- sulvanite Cu3NbS4 (space group P-43m): PET-OMAD-S (machine-learned potential) (remark: without LO-TO splitting) highest phonon wavenumber at q = 0 (without LO–TO splitting) 422 1/cm [observed: highest zone-centre phonon 440 cm⁻¹ (infrared reflectivity)]
- ordered Ta0.25Nb0.75 (space group P4/mmm, No. 123): DFT (PBEsol) density of electronic states g(E) within roughly 0.2 eV on either side of the Fermi level 1.474 states/eV per atom, ⟨vF⟩ 4.857 10⁵ m/s, isotropically averaged Drude plasma energy 8.704 eV, ab-plane unscreened plasma frequency 8.652 eV, bare c-axis plasma frequency ωp,c 8.806 eV, orientationally averaged ρλ figure of merit 4.212 10⁻¹⁶ Ω m²